Q: What does DFT-PBEsol give for CoNiAg2 (P-6m2) (remark: doubtful: two programs disagree under PBEsol)?
A: The net moment is 0.50 μB/atom.

Task: estimate the DFT-r2SCAN result for MnCoSn2 (P6/mmm) (120° magnetically ordered state).
Answer: net moment 0.00 μB/atom

Task: estimate the DFT-r2SCAN result for NbMoCo10 (R-3).
Answer: net moment 1.10 μB/atom

Q: What does LAK give for Ti2Co3Cu (R-3m)?
A: The net moment is 0.81 μB/atom.

Q: What does PBEsol+SOC give for UNiP2 (P4/nmm)?
A: The net moment is 0.23 μB/atom.

Q: What does SCAN+rVV10 give for C20H16Br4FeS8Se8 (P-1) (biaxial ε_∥ = -2.4%, (010) plane)?
A: The net moment is 0.08 μB/atom.

Q: What does DFT-PBEsol give for Y2CoNi4Si3 (P-4m2)?
A: The net moment is 0.21 μB/atom.

Experiment gives unstrained UCoGa (P-62m) a saturation moment per atom of 0.2167 μB (spontaneous magnetization).
Task: estimate the DFT-PBEsol result for UCoGa (P-62m) (biaxial ε_∥ = +0.8%, (0001) plane).
Answer: net moment 0.36 μB/atom

Task: estimate the DFT-r2SCAN result for AgCrF5 (Immm) (FM state).
Answer: net moment 0.29 μB/atom

Task: estimate the DFT-PBEsol result for ZrOsCoGa (F-43m) (same cell size and shape as ZrFeCoGa).
Answer: net moment 0.00 μB/atom

Task: estimate the DFT-r2SCAN result for RuCoCuAl (P4mm) ([001], [110] shear strain component = +4.5%).
Answer: net moment 0.54 μB/atom

Task: estimate the DFT-r2SCAN result for CsNa2Mn2F7 (I4/mmm).
Answer: net moment 0.00 μB/atom

Task: estimate the DFT-PBEsol result for Fe2Co3Pt (P-3m1) (+2.4% uniaxial strain along [0001]).
Answer: net moment 1.76 μB/atom

Q: What does DFT (LDA) give for Na2MnF6 (P-31m) (↑↓↑↓ spin stacking of (0001) planes)?
A: The net moment is 0.00 μB/atom.

Task: estimate the DFT-r2SCAN result for Ta3Nb2Fe (Cmmm) (↑↓↑↓ spin stacking of (001) planes).
Answer: net moment 0.00 μB/atom

Q: What does HSEsol give for CsUAuTe3 (Cmcm) (+2.4% biaxial strain in the (010) plane)?
A: The net moment is 0.33 μB/atom.

Q: What does DFT-r2SCAN give for ZrMnPt2 (Pmmm) (biaxial ε_∥ = +1%, (001) plane) (remark: not the ground state)?
A: The net moment is 0.00 μB/atom.

Task: estimate the DFT-r2SCAN result for Sr2UCu2S5 (C2/m) (+3% uniaxial deformation along [001]).
Answer: net moment 0.20 μB/atom

Task: estimate the BEEF-vdW result for Ba2CoZnO2S2 (P3m1).
Answer: net moment 0.38 μB/atom

Q: What does DFT-PBEsol give for MnAu5 (Pmmn) (-1.2% biaxial strain in the (100) plane)?
A: The net moment is 0.71 μB/atom.

Q: What does DFT (LDA) give for Zr3Fe2Rh (P4/mmm)?
A: The net moment is 0.10 μB/atom.

Task: estimate the WC result for BaCo2H6 (P6/mmm).
Answer: net moment 0.26 μB/atom

Task: estimate the DFT-r2SCAN result for MnGa4 (Im-3m) (remark: not the ground state).
Answer: net moment 0.17 μB/atom

Q: What does DFT-PBEsol give for Y5CoHg4 (P4/mmm)?
A: The net moment is 0.05 μB/atom.

Q: What does DFT-PBEsol give for SmInTeSe (R3m)?
A: The net moment is 1.37 μB/atom.

Task: estimate the TM result for CoFeBi2O8 (Cmmm) (at 1.5 GPa).
Answer: net moment 0.36 μB/atom

Task: estimate the WC result for Fe7Pt (P4/mmm).
Answer: net moment 2.33 μB/atom

Q: What does DFT-r2SCAN give for LaCo2 (Fd-3m) (spins alternating (001) planes) (remark: doubtful)?
A: The net moment is 0.00 μB/atom.

Q: What does DFT-r2SCAN give for CoCu8 (I4/mmm)?
A: The net moment is 0.20 μB/atom.

Task: estimate the DFT-r2SCAN result for Fe3PtPdNi7 (Fmmm) (Fmmm order with 80% unlike pairs).
Answer: net moment 1.30 μB/atom

Task: estimate the DFT-HSE06 result for BaCaMnCoO5 (I4/mmm).
Answer: net moment 0.78 μB/atom

Task: estimate the v2-sregTM result for UIr2Ge2 (I4/mmm) (+3% biaxial strain in the (001) plane) (remark: not the ground state).
Answer: net moment 0.52 μB/atom